First-principles data

1. SrHg7Zn8S16 (space group P1, no. 1): r2SCANh volume per atom 23.0 Å^3/atom
2. Ta2BS (space group P63/mmc): DFT (PBEsol) volume per atom 13.7 Å^3/atom
3. BaNb2O6 (space group Pmma, no. 51): DFT (r2SCAN) volume per atom 14.1 Å^3/atom [measured: BaNb2O6 (P21/c): volume = 13.86 Å³/atom (diffraction)]
4. Na2ZnSiSe4 (space group I-4, no. 82): DFT (r2SCAN) volume per atom 25.6 Å^3/atom
5. W23Rh48Pt (space group Pm), no spin: DFT (r2SCAN) volume per atom 14.3 Å^3/atom
6. CaDy2Te4 (space group P2/m): DFT (r2SCAN) volume per atom 34.7 Å^3/atom
7. Pd3Au13 (space group Amm2, no. 38): DFT (r2SCAN) volume per atom 17.0 Å^3/atom
8. Sc4FeAl3 (space group Im-3m, no. 229): DFT (r2SCAN) volume per atom 18.7 Å^3/atom